Calculated properties

| compound | space group | case | experiment | functional | result |
|---|---|---|---|---|---|
| Rb3KNa2P2 | P3m1 | - | - | HSE | calculated direct band gap 0.93 eV |
| SbSeOF7 | P-1 | - | - | r2SCAN+D4 | average volume per atom 17 Å3/atom |
| TbN | Fm-3m | - | volume 15.01 Å³/atom (diffraction) | r²SCAN | average volume per atom 15 Å3/atom |
| Ta2CP | P63/mmc | - | - | r²SCAN | magnetic moment per atom 0.0 Bohr magnetons per atom |
| H3Cl3O2 | Cm | - | - | rev-vdW-DF2 | average volume per atom 20 Å3/atom |
| Li2BaSi | Pmmn | - | - | HSE | calculated band-gap energy 0.0 eV |
| titanium(III) oxide (Ti2O3) | C2/c | bands: r2scan, kelvin: 600 | Ti2O3 (corundum, R-3c): band gap 0.1 eV (earlier experiment) | r2SCAN+DMFT on the frontier bands at 600 K, paramagnetic | paramagnetic band gap from DMFT on the frontier bands 0.00 eV |
| C14 Ti2Ni3Si | - | - | - | r²SCAN | G-modulus 107 GPa; modulus of elasticity 272 GPa |
| Cs2LiNbS4 | Fddd | - | - | GGA-PBE | magnetic moment per atom 0.0 Bohr magnetons per atom |
| CrVAsBr2 | P-3m1 | - | - | r2SCAN+rVV10 | average volume per atom 21 Å3/atom |
| Li5Cr8Mo3O19 | P1 | - | - | PBE0 | E_form -2.2 eV atom⁻¹ |
| lead sulfide (PbS) | Cmcm | - | PbS (Fm-3m): formation enthalpy -99 kJ/mol (298 K) | r2SCANh | E_form -0.6 eV atom⁻¹ |
| Ni3Ga3Ge4 | I4mm | - | - | r²SCAN | E_form -0.1 eV atom⁻¹ |
| MgFeNi2Sb2 | I-42d | - | - | r²SCAN | maximum magnetic moment on an individual atom 3.30 μB; saturation magnetization 0.45 T; modulus of the electron spin polarization P(EF) 100 %; energy of the lowest non-ferromagnetic order relative to the ferromagnetic state 64 meV per magnetic atom |
| LiTiO2 | I41/a | - | - | r2SCAN+U | E_form -2.8 eV atom⁻¹ |
| Ru2MnSb | P4/mmm | - | - | r²SCAN | B0 206 GPa |